DFT results

formula & space group & system & functional & remark & result & experiment \\
\hline
Mn$_{3}$Se$_{4}$ & #227 & - & r²SCAN & not the ground state & V/N 22.4 Å3/atom & - \\
W2TiTe6 & P-6m2 & - & rVV10 & - & V/N 28.0 Å3/atom & - \\
V$_{5}$Se$_{4}$ & #87 & +2.25% biaxial strain in the (001) plane & MVS & doubtful: the average over energy may be far from the value at the Fermi level itself, and can even change the other way & density of electronic states g(E) within roughly 0.2 eV on either side of the Fermi level 0.714 states/eV per atom & - \\
Ga3AlPAs3 & Pmm2 & on the lattice of Ga3AlPSb3 & r²SCAN & - & calculated smallest valence-to-conduction band gap at the same k-point 0.204 eV & - \\
moganite (SiO2) & C2/c & +0.8% biaxial strain in the (010) plane & r²SCAN & - & cell length a 13.92 Å; cell length b 4.861 Å; unit-cell parameter c 8.794 Å; theoretical density 2.586 g/cm³; average distance from each atom to its closest neighbor 1.612 Å; shortest O–neighbor distance in the first coordination shell 1.612 Å & unstrained SiO2 (phase not stated): density 2.65 g/cm³ (crystalline) \\
Pt$_{2}$PdSi$_{2}$ & #127 & - & HSE06 & - & calculated energy band gap 0.00 eV & - \\
TiW$_{2}$AlC$_{2}$ & #194 & +3% biaxial strain in the (0001) plane & HSE06 & - & calculated energy band gap 0.00 eV & - \\
RbCuInF6 & #163 & - & HLE17 & - & net magnetization 0.11 μB/atom & - \\
Fe3Ge & Pm-3m & -1% uniaxial strain along [001] & MACE-MPA-0 (machine-learned potential) & - & V/N 12.2 Å3/atom & unstrained Fe3Ge (P63/mmc): volume 12.21 Å³/atom (diffraction) \\
Fe & Fm-3m & spins parallel & AM05 & - & density of electronic states g(E) within roughly 0.4 eV on either side of the Fermi level 1.612 states/eV per atom; max. atomic spin moment m$_{s}$ 0.040 Bohr magnetons & Fe (fcc, Fm-3m): ordered moment 0.7 μB (for Fe, metastable fcc phase) \\
MgPb$_{3}$Se$_{2}$Te$_{2}$ & #35 & - & PBEsol & doubtful & CBM effective mass 0.12 m_e & - \\
carbon dioxide & #136 & - & SevenNet-l3i5+D3(BJ) (machine-learned potential) & - & V/N 14.3 Å3/atom & CO2 (Pa-3): volume 14.82 Å³/atom (150 K, diffraction) \\